Simulation summary

We ran DFT (r2SCAN) on CsPt2O6 (space group Fd-3m) and found that its formation energy is -0.7 eV per atom.

When cubic BeAl<sub>2</sub>O<sub>4</sub> (beryllium aluminate) (space group Fd-3m, no. 227) is calculated with DFT (PBE), the magnetic moment is 0.0 μB per atom.

We ran hybrid DFT (HSE06) on orthorhombic perovskite sodium tantalate (space group Pnma, no. 62) and found that its magnetic moment is 0.0 μB per atom.

We ran DFT (PBE) on Li2IrAl (space group F-43m) and found that its magnetic moment is 0.0 μB per atom.

We ran DFT (PBE) on HfNI (space group R-3m) and found that its theoretical band gap is 1.0 eV.

We ran DFT (r2SCAN) on orthorhombic U<sub>9</sub>B<sub>2</sub>N<sub>9</sub> (space group Cmmm, no. 65) and found that its largest atomic moment is 1.56 μB, its magnetisation is 0.00 T, its size of the spin polarisation at Fermi level is 0.0 % and its lead of parallel spins over the best other order is -7 meV per magnetic atom.

We ran DFT (PBE) on tetragonal barium neodymium vanadium oxide BaNdV<sub>2</sub>O<sub>6</sub> (space group P4/mmm, no. 123) and found that its formation energy is -2.8 eV per atom.

When tetragonal manganese cobalt hydride MnCoH (space group P4/mmm, no. 123) is calculated with DFT (PBE), the magnetic moment is 0.1 μB per atom.

When tetragonal CsAuBr3 perovskite (space group I4/mmm) (compare: elements) is calculated with RPBE, the volume in RPBE is 44.44 Å³ per atom and the formation energy in RPBE is -0.918 eV per atom.

We ran DFT (r2SCAN) on monoclinic U<sub>4</sub>BC<sub>3</sub> (space group C2/m, no. 12) and found that its magnetic moment is 0.0 μB per atom.

When LaPtGe (space group P-6m2) is calculated with PBEsol, harmonic, the lowest optical phonon at Γ (negative if imaginary) by PBEsol is 96 cm⁻¹, the highest phonon at Γ without the LO shift by PBEsol is 194 cm⁻¹, the lowest phonon among the waves that double the cell (negative if imaginary) by PBEsol is -41 cm⁻¹, the most imaginary phonon (negative, or 0 if there is none) by PBEsol is -41 cm⁻¹ and the top of the phonon spectrum by PBEsol is 221 cm⁻¹.

We ran DFT (r2SCAN) on tetragonal yttrium scandium zirconium nitride YSc<sub>2</sub>ZrN<sub>4</sub> (space group I4/mmm, no. 139) and found that its magnetic moment is 0.0 μB per atom.

When Mn4Pt (space group C2/m) is calculated with DFT (r2SCAN), the volume is 15 Å³ per atom.

When trigonal thorium platinum carbide ThPtC<sub>6</sub> (space group P-3m1, no. 164) is calculated with DFT (r2SCAN), the formation energy is -0.2 eV per atom.

When tetragonal Ca<sub>2</sub>Au<sub>2</sub>Pb intermetallic (space group P4/mbm, no. 127) is calculated with DFT (r2SCAN), the bulk modulus is 55 GPa.

We ran evGW0 from r2SCAN on monoclinic LiBO<sub>2</sub> (lithium metaborate) (space group Cc, no. 9) and found that its least direct gap by evGW0 is 12.37 eV. As measured, LiBO2 (P21/c) has an optical gap of 7.56 eV (vacuum-UV transmission cutoff).